compound & symmetry & case & lab value & functional & remark & result \\
\hline
K2PtSeS & Pmmm & -0.8% biaxial strain in the (001) plane & - & PET-OMat-S (machine-learned potential) & without LO-TO splitting & highest optical phonon frequency at Γ 326 1/cm \\
ordered Hg$_{0.5}$Zn$_{0.5}$S$_{0.5}$Se$_{0.5}$ & P3m1 & - & - & PBE & - & cell parameter a 4.120 angstrom; length of lattice vector c 27.43 angstrom; density ρ 6.210 g/cm^3; average nearest-neighbor distance ⟨d$_{NN}$⟩ 2.484 angstrom; min. Zn–1NN distance 2.344 angstrom; longest Zn–neighbour distance in the first coordination sphere 2.515 angstrom \\
WTe$_{2}$ & - & 2D sheet, in-plane uniaxial ε = +1.6%, ⊥ shortest lattice translation, other dimensions kept constant & - & PBEsol & - & average nearest-neighbor distance ⟨d$_{NN}$⟩ 2.709 angstrom; vertical height h between the lowest and highest atoms 3.599 angstrom; min. W–1NN distance 2.709 angstrom; longest W–neighbour distance in the first coordination sphere 2.719 angstrom \\
monoclinic WO$_{3}$ & P2$_{1}$/c & uniaxial strain ε = -0.8% along [001] & unstrained WO3 (P21/c): volume = 13.22 Å³/atom (diffraction) & PBE & doubtful: the cells may differ in a second way, such as a distortion that only some of them made, so their differences needn't come from the stated change & volume per atom 14.3 Å³ per atom \\
PbZnCdSn$_{2}$S$_{5}$ & I4mm & - & - & PBE & - & volume per atom 23.4 Å³ per atom \\
ordered Hg$_{0.25}$Zn$_{0.75}$S & Pm & +3% (010) biaxial strain & - & HSE06@PBE & - & calculated E$_{gap}$ 1.83 eV \\
HfSiO$_{4}$ & Cmmm & - & - & revPBE & - & calculated minimum direct energy gap 2.032 eV \\
ZrWSe$_{4}$ & P4/mmm & - & - & PBE & - & density of states within about 0.2 eV of the Fermi energy 0.936 states/eV per atom \\
YScAlN$_{3}$ & P3m1 & - & - & RPBE & - & average electron effective mass 0.29 m₀ \\
TaMo & Pm$\bar{3}$m & +1.8% shear deformation between [001] and [110] & - & PET-OMat-S (machine-learned potential) & - & frequency of the lowest Γ-point optical mode (negative values denote imaginary frequencies) 218.8 1/cm \\
LuTaO$_{4}$ & I$\bar{4}$m2 & - & - & LDA & without LO-TO splitting & highest optical phonon frequency at Γ 720 1/cm \\
wurtzite CdSe & - & - & volume = 28.05 Å³/atom (diffraction) & PBE & - & volume per atom 29.9 Å³ per atom \\